At the TPSSh level, RbTlS2 (P-6m2) shows a computed energy band gap of 2.14 eV.
At the r2SCAN+SOC level, ReFePd (P3m1) (remark: not the ground state; doubtful) shows a N(E) within ~0.2 eV of E_F of 0.916 states/eV per atom.
According to PET-MAD-S 1.6 (machine-learned potential), SnGe3C2 (P3m1) (P = 7.5 GPa) has a frequency of the lowest Γ-point optical mode (negative values denote imaginary frequencies) of 81.16 cm^-1.
According to GGA-PBEsol, YTaN2O (Pmc2_1) has a conduction-band effective mass of 0.61 mₑ.
According to r2SCAN+D3(BJ)-ATM, Ba6ZrTe3Se5 (Fmm2) has a harmonic mean of the directional hole effective masses of 0.605 mₑ.
According to HSE, Sn2GePb5 (Cmm2) has an average volume per atom of 37.4 Å^3/atom.
According to HSE06+D3(BJ), ZrTiSe2Te2 (P3m1) (-0.5% axial strain in the [11-20] direction) has an average volume per atom of 24.1 Å^3/atom.
According to HSE, ZrPtZn (P-62m) has a frequency of the lowest Γ-point optical mode (negative values denote imaginary frequencies) of 94.67 cm^-1.
At the SCAN level, ScZrMo4 (F-43m) shows an average volume per atom of 18.0 Å^3/atom.
At the r²SCAN level, perovskite LaLuO3 (+1% axial strain in the [100] direction) shows a longest center-to-vertex distance in the O coordination polyhedron of 2.538 Å and a mean transverse strain ε_trans of -0.314 %.
At the PET-MAD-S 1.6 (machine-learned potential) level, K2SnHfSe4 (P2/m) (under +1.12% shear between [100] and [010]) shows a frequency of the lowest Γ-point optical mode (negative values denote imaginary frequencies) of 56.75 cm^-1.
According to MACE-MPA-0 (machine-learned potential), AgInGeO4 (I-4) has an average volume per atom of 17.4 Å^3/atom.
According to HISS, LaZnSi (P4/nmm) has a bulk modulus of 55 GPa.
According to r2SCAN+D3(BJ), Sc4RhIn (P4/mmm) has a total magnetic moment per atom of 0.42 Bohr magnetons per atom.
According to MACE-MPA-0 (machine-learned potential), tetragonal zircon BiVO4 (I4_1/amd) ((001)-plane biaxial strain: +1.6%) has an average volume per atom of 15.1 Å^3/atom. When unstrained BiVO4 (I41/amd) is measured, the volume is 14.63 Å³/atom (diffraction).
According to HSE, V4GaPb (P4/mmm) has a N(E) within ~0.2 eV of E_F of 0.379 states/eV per atom, a G_VRH of 87.61 GPa, a Hill Young's modulus E_H of 222.8 GPa, an elastic stiffness coefficient c11 of 261.5 GPa, an elastic stiffness coefficient c12 of 139.3 GPa and an elastic stiffness coefficient c13 of 104.5 GPa.